{"compound": "orthorhombic Al4Pt2TiW", "space_group": "Pmm2, no. 25", "method": "AM05", "near-Fermi-level density of states (DOS, window half-width ≈ 0.4 eV) [states/eV per atom]": 0.562}
{"compound": "hexagonal AgPd", "space_group": "P-6m2, no. 187", "system": "neutral nitrogen in an interstitial position, in the palladium-rich limit, using a cell of 36 atoms", "method": "r²SCAN+SOC", "defect formation enthalpy ΔHf [eV]": 2.03}
{"compound": "rutile O2Ti(001) surface", "space_group": "P42/mnm, no. 136", "system": "7.4 Å slab", "method": "r2SCAN", "E_vac − E_VBM [eV]": 5.94, "experimental value": "ionisation energy = 7.36 eV (single crystal, (001) face, photoelectron spectroscopy)"}
{"compound": "pyrite-type RuS2", "space_group": "Pa-3, no. 205", "system": "substitutional chlorine on the sulfur site, 1 of 16 replaced", "method": "r2SCAN", "remark": "doubtful", "total spin magnetic moment of the cell [μ_B]": 0.967}
{"compound": "trigonal PRuTi", "space_group": "P31m, no. 157", "system": "substitutional sulfur on the phosphorus site (next to 6 Ru and 3 Ti), 1 of 9 replaced", "method": "PBEsol", "near-Fermi-level density of states (DOS, window half-width ≈ 0.4 eV) [states/eV per atom]": 0.652}
{"compound": "trigonal As4Cu2Sr3Zn2", "space_group": "P-3m1, no. 164", "system": "neutral arsenic vacancy defect (4-fold site), 33 atoms per supercell", "method": "r2SCAN", "near-Fermi-level density of states (DOS, window half-width ≈ 0.4 eV) [states/eV per atom]": 0.157}
{"compound": "AuCa2Pd", "system": "film, in (110) orientation,, around 10 angstroms thick, outermost calcium swapped out for magnesium", "method": "optB88-vdW", "remark": "doubtful", "near-Fermi-level density of states (DOS, window half-width ≈ 0.2 eV) [states/eV per atom]": 0.396}
{"compound": "A15 W(311) surface", "system": "5.9 Å slab", "method": "HSE03", "remark": "doubtful: it includes the strain energy of another functional's geometry", "surface formation energy [J/m²]": 3.97, "experimental value": "W (bcc, Im-3m): mean surface energy = 2.8 J/m²"}
{"compound": "trigonal CGe4Sn3(11-20) surface", "space_group": "P3m1, no. 156", "system": "6.1 Å slab", "method": "r²SCAN+rVV10", "surface formation energy [J/m²]": 0.67}
{"compound": "tetragonal Ag2AuSn", "space_group": "I-4m2, no. 119", "system": "substitutional copper on the gold site, 1 of 8 replaced", "method": "r2SCAN", "energy of substitution [eV]": 0.57}
{"compound": "Y2ScInN4", "space_group": "C2/m", "system": "neutral Sc vacancy (site 1 of 2), 32-atom cell", "method": "LDA", "total spin magnetic moment of the cell [μ_B]": 2.938, "largest atomic spin magnetic moment [μ_B]": 0.476}
{"compound": "tetragonal Mg2Pt9Ru", "space_group": "P4/mmm, no. 123", "system": "substitutional iron on the ruthenium site, 1 of 4 replaced", "method": "PET-OMat-S (machine-learned potential)", "energy of substitution [eV]": -1.15}